Simulation summary

| crystal | symmetry | system | theory | remark | result | expt. |
|---|---|---|---|---|---|---|
| tetragonal K2MnI5 | I4mm | (100) slab, 8.3 Å thick | HSE06 hybrid DFT | - | γ_surf 0.05 J m-2 | - |
| tetragonal Zr2N2O | I4/mmm | neutral Zr self-interstitial, supercell of 25 atoms | DFT (PBEsol) | doubtful: the moment doesn't fit the electron count, so bands are partly filled on this k-mesh | net spin magnetic moment per cell 1.777 μB; maximum local spin moment 0.364 μB | - |
| NiAgCu2 | I4/mmm | (100) surface, 3.7 Å film | HSE06 hybrid DFT | - | DOS within ~0.2 eV of EF 0.362 states/eV per atom | - |
| hexagonal MoVS2Se2 | P-6m2 | Al replacing Mo, 1/4 substitution | rVV10 | - | DOS within ~0.4 eV of EF 0.578 states/eV per atom; spin polarization near EF -19.18 %; net spin magnetic moment per cell 3.134 μB; maximum local spin moment 0.748 μB | - |
| trigonal In2Ga13Al9N15P9 | P31m | two solute atoms near each other | r2SCAN+SOC | doubtful: it includes the strain energy of another functional's geometry | energy change ΔE on forming the pair from isolated defects -0.084 eV | - |
| tetragonal CaNi4Si2 | P42/mnm | (001) slab, 5.4 Å thick | SCAN+rVV10 | doubtful: it includes the strain energy of another functional's geometry | γ_surf 2.11 J m-2 | - |
| tetragonal Cr2Rh3 | I4/mmm | neutral O interstitial, 25-atom simulation cell, Cr-rich chemical potentials | DFT (PBEsol) | - | defect formation energy -1.38 eV | - |
| Sn2GeS2Se4 | - | 2D slab | HISS | - | ionisation energy 6.80 eV | - |
| trigonal Ti2TaB6 | P-31m | - | r2SCAN meta-GGA | - | lattice constant a 5.281 Å; c 3.247 Å | - |
| MgHf2C | R-3m | (11-20) surface, 4.9 Å film | HSE06 hybrid DFT | - | calculated electronic band gap 0.00 eV | - |
| rhombohedral AlNbC2 | R-3m | (10-10) slab, 9.0 Å thick | HISS | - | calculated electronic band gap 0.00 eV | - |
| cubic IrIn2 | Fm-3m | (110) slab, 11.2 Å thick | PET-OMat-S (machine-learned potential) | - | γ_surf 0.92 J m-2 | - |
| lacunar spinel V4GaSe8 | F-43m | (001) slab, 15.1 Å thick | DFT (PBEsol) | - | calculated electronic band gap 0.00 eV | bulk V4GaSe8 (cubic lacunar spinel, F-43m): band gap = 0.17 eV (single crystal, 300 K, infrared reflectivity) |
| Co3Ga | - | (100) film, about 7 Å thick, with Sn for the outermost Ga | v2-sregTM | - | net spin moment 1.13 μ_B/atom | - |
| orthorhombic Ti5Co6Cu | Immm | (001) slab, 12.1 Å thick | HSE06 hybrid DFT | - | calculated electronic band gap 0.00 eV | - |
| rhombohedral RbAmO2F2 | R-3m | (11-20) slab, 8.5 Å thick | r2SCAN meta-GGA | - | ionisation energy 3.91 eV | - |
| triclinic Ag5In2Sn2 | P-1 | (010) slab, 10.2 Å thick | DFT (PBEsol) | - | work function Φ 4.11 eV | - |
| rhombohedral Ag2Cu7 | R-3 | (11-20) slab, 4.6 Å thick | DFT (PBEsol) | - | γ_surf 1.55 J m-2 | - |
| cubic Li9NS3 | Pm-3m | neutral N antisite on the S site, supercell of 52 atoms | r2SCAN meta-GGA | - | calculated largest spacing between adjacent energy levels near the Fermi level 2.153 eV; calculated ε(lowest unoccupied) − ε(highest occupied) 0.628 eV | - |
| monoclinic CuGaSn3O8 | Cm | neutral vacant O site (site 4 of 6), supercell of 26 atoms | DFT (PBEsol) | - | DOS within ~0.4 eV of EF 0.271 states/eV per atom | - |
| orthorhombic Zr10Ga2Cd3In | Fmm2 | - | PET-OMat-S (machine-learned potential) | - | highest phonon frequency at q = 0 for the cell used in the calculation 208.9 1/cm; enthalpy of mixing ΔH_mix from the I4/mcm end members Zr5GaCd2 and Zr5GaIn2 0.050 meV/atom | - |
| Nb | Cccm | (001) surface, 14.4 Å film | HSE06 hybrid DFT | - | DOS within ~0.2 eV of EF 0.969 states/eV per atom | - |
| tetragonal Ba2ScPd4Sb3 | P-4m2 | Bi replacing Sb (5-fold site), 6.67% Bi substitution | DFT (PBEsol) | - | DOS within ~0.4 eV of EF 0.553 states/eV per atom | - |
| tetragonal Ca3Y | P4/nmm | (001) slab, 21.5 Å thick | DFT (PBEsol) | - | γ_surf 0.52 J m-2 | - |